First-principles data

At the r²SCAN level, tetragonal LaPbO₂Br (I4mm) (under biaxial strain of +2% in the (001) plane) (remark: without LO-TO splitting) shows a highest optical phonon frequency at Γ of 414 cm⁻¹.
According to r²SCAN, rhombohedral rubidium indium bismuth chloride (Rb₂InBiCl₆) (R3) has a m_e* of 0.92 m_0.
At the rev-vdW-DF2 level, tetragonal strontium copper telluride (SrCu₂Te₂) (I4/mmm) (remark: doubtful: the cell is unstable against strain in DFT) shows a c11 of 102.0 GPa, a c12 of 10.48 GPa, a c13 of 35.51 GPa, a c33 of 95.22 GPa and a c44 of -35.84 GPa.
According to DD-RSH-CAM, AgCNS (Pnnm) (-0.75% biaxial strain in the (001) plane) has a calculated bandgap of 4.97 eV. As measured, AgCNS (C2/c) has a band gap of 3.4 eV (powder, nanostructure, diffuse reflectance).
At the HSE level, Rb2CuAgZn2Se4 (C2/m) (-1.6% uniaxial strain along [100]) shows a calculated lowest direct band-gap energy E_dir of 2.804 eV.
According to SG4, orthorhombic W₂CoIrNi₂Si₆ (Fmm2) has a mean atomic volume of 14.2 Å3/atom.
At the HSE level, Cu4Ge2SeSTe4 (Cm) shows a calculated bandgap of 0.00 eV.
At the HSE level, Mg3ZnSe4 (R-3m) (at 7.5 GPa) shows a calculated lowest direct band-gap energy E_dir of 2.374 eV.
At the BLYP+D3 level, cubic Ca2Sn (Fm-3m) (+2% uniaxial strain along [001]) shows a mean atomic volume of 35.0 Å3/atom.
According to PET-MAD-S 1.6+D3(BJ) (machine-learned potential), monoclinic Al₄Se₃S₃ (Cm) has a bulk modulus of 41 GPa.
According to GGA-PBEsol, hexagonal Zr₃C₂S (P6₃/mmc) has a minimum optical phonon frequency ω_min at the Γ point (imaginary modes negative) of 77.27 cm⁻¹, a phonon resistivity ρ_ph perpendicular to c at T = 300 K of 15.39 μΩ-cm, a phonon-limited resistivity along the c axis at 300 K of 27.56 μΩ-cm, a dimensionless electron–phonon coupling λ_el-ph of 0.158 and a mean free path of electrons at 300 K of 18.15 nm.
According to PET-OMAD-S+D3(BJ) (machine-learned potential), rhombohedral Bi₂Se₃ (-4.5% [0001] uniaxial strain, lateral dimensions fixed) has a minimum optical phonon frequency ω_min at the Γ point (imaginary modes negative) of 50.33 cm⁻¹.
According to GGA-PBEsol, cubic sodium lithium rhodium hydride (Na₂LiRhH₆) (Fm3̄m) has a longitudinal wave speed c_L in a polycrystal of 5.497 km s⁻¹, a S-wave velocity of the polycrystalline material of 3.416 km s⁻¹ and a Θ_D (elastic) of 533.5 K.
At the HSEsol level, Sr2SnTe3 (Immm) shows a calculated lowest direct band-gap energy E_dir of 1.593 eV.
At the DFT-LDA level, monoclinic Ag₂HgGeS₂Te₂ (C2) ([010] axis strained uniaxially by -4.5%) shows a strain energy E_s of 3.846 meV atom⁻¹ and a tension-positive uniaxial stress of -0.989 GPa.
According to PET-OMat-S (machine-learned potential), tetragonal sodium magnesium aluminum sulfide (NaMg₂AlS₄) (I4̄2m) (under biaxial strain of -2.4% in the (100) plane) has a mean atomic volume of 22.7 Å3/atom.
According to DFT-LDA, tetragonal intermetallic Y₄AgCd (P4/mmm) has a calculated bandgap of 0.00 eV.
At the WC level, rhombohedral strontium lanthanum hafnium oxide (SrLa₂HfO₆) (R3̄) shows a calculated bandgap of 3.99 eV.
At the HSE level, rhombohedral intermetallic HfTiNiW₃ (R3m) shows a calculated bandgap of 0.00 eV.
According to HSE06+D3(BJ), monoclinic aluminum telluride (AlTe) (C2/m) has a mean atomic volume of 29.5 Å3/atom.
At the r²SCAN+D3(BJ) level, monoclinic tantalum tin selenide (TaSnSe₄) (P2/m) shows a DOS within ~0.4 eV of E_F of 0.330 states/eV per atom.
At the HSE level, triclinic Rb₂InBiBr₅Cl (P1) shows an average Br nearest-neighbor distance of 2.875 Å.
At the r²SCAN level, tetragonal intermetallic Rh₅Pt (P4/mmm) (remark: without LO-TO splitting) shows a highest optical phonon frequency at Γ of 235 cm⁻¹.
At the GFN1-xTB (tight binding) level, tetragonal tin germanide (SnGe₃) (P4̄m2) shows a mean atomic volume of 26.1 Å3/atom.
At the GGA-PBEsol level, rhombohedral Cd₅Se₂Te₃ (R3m) shows a minimum optical phonon frequency ω_min at the Γ point (imaginary modes negative) of 21.10 cm⁻¹.
At the optB88-vdW level, hexagonal intermetallic Sc₃CoAl₃Sn₂ (P6̄2m) shows a DOS within ~0.2 eV of E_F of 0.390 states/eV per atom.
According to MACE-MPA-0 (machine-learned potential), Eu2BiSb2 (Immm) has a minimum optical phonon frequency ω_min at the Γ point (imaginary modes negative) of 48.68 cm⁻¹.
According to PET-MAD-S 1.6 (machine-learned potential), FeSi-type RuSi (P2₁3) has a mean atomic volume of 13.1 Å3/atom.
At the r²SCAN+D3(BJ) level, monoclinic Pt₂Pd₂Te₆SeS (Cm) shows a mass density of 8.919 g/cc, a ⟨d_NN⟩ of 2.632 Å, a lattice constant a of 21.37 Å, a lattice parameter b of 3.963 Å, a c-axis length of 6.869 Å and a lattice angle β of the conventional cell of 108.7 degrees.
At the HSE03+SOC level, orthorhombic intermetallic V₅Os (Cmmm) shows a mean atomic volume of 13.1 Å3/atom.
According to HISS, triclinic Ru₂O₂IBr₃ (P1) (lattice parameters set to Nb₂O₂IBr₃ values) has a calculated bandgap of 0.00 eV.
According to DFT-LDA, orthorhombic Ge₃Pb₃C₂ (Pmm2) has a DOS within ~0.2 eV of E_F of 0.281 states/eV per atom.